Task: estimate the GGA-PBEsol result for ordered In0.5Ga0.5As [No. 39].
Answer: cell volume per atom 25.4 Å³ per atom

Q: What does r²SCAN give for TiSiC2 [No. 156] (remark: doubtful: it includes the strain energy of another functional's geometry)?
A: The E_form is -0.29 eV atom⁻¹.

Task: estimate the MACE-MPA-0 (machine-learned potential) result for Pr3InO [Pm-3m].
Answer: cell volume per atom 25.4 Å³ per atom
Measurements on Pr3InO (Pm-3m) find a volume of 24.73 Å³/atom (120 K, diffraction).

Task: estimate the GGA-PBEsol result for YInO3 [R3c].
Answer: cell volume per atom 13.5 Å³ per atom
In experiments on YInO3 (P63cm), the volume is 13.86 Å³/atom (diffraction).